Simulation summary

- tetragonal Ag1 Pd2 Zn1 (space group P4/mmm): SOGGA11 mean density of states in a window of roughly ±0.4 eV centred on E_F 0.273 states/eV per atom
- orthorhombic Al1 Hf1 N1 Ti2 (space group Cmcm): HSE mean density of states in a window of roughly ±0.4 eV centred on E_F 0.379 states/eV per atom
- hexagonal Hf2 In3 Os1 (space group P63/mmc): HISS computed E_gap 0.00 eV
- monoclinic Nb1 S1 Se1 (space group C2/m): PBEsol+DMFT computed E_gap 0.00 eV
- trigonal Ge1 Ir2 Nb1 Si1 Ti1 (space group P3m1), 1/1 superlattice: DFT-LDA atomic volume 14.5 A^3/atom
- monoclinic Al1 Cu1 Pt2 W2 (space group P21/m), 2/2 superlattice: MACE-MPA-0 (machine-learned potential) atomic volume 14.9 A^3/atom
- BaAg2Al (space group Cmcm): WC mean density of states in a window of roughly ±0.4 eV centred on E_F 0.612 states/eV per atom
- orthorhombic Al2Se3 (aluminum selenide) (space group Imm2): r2SCAN+D4 atomic volume 24.9 A^3/atom [measured: Al2Se3 (Cc): volume = 24.63 Å³/atom (diffraction)]
- Ti5V (space group P-62m): DFT-LDA (remark: doubtful: it includes the strain energy of another functional's geometry) ΔE_f 0.11 eV/atom
- Mn2AlGa (space group P4/mmm): GGA-PBEsol computed E_gap 0.00 eV
- orthorhombic Pd1 Pt1 Y6 Zn4 (space group Pmmm), 1/1 superlattice: r²SCAN average distance from Pt to its 8 nearest neighbors 3.012 Å
- orthorhombic Na2GeO3 (sodium germanate) (space group Cmc21): r²SCAN atomic volume 13.7 A^3/atom [measured: volume = 13.83 Å³/atom (diffraction)]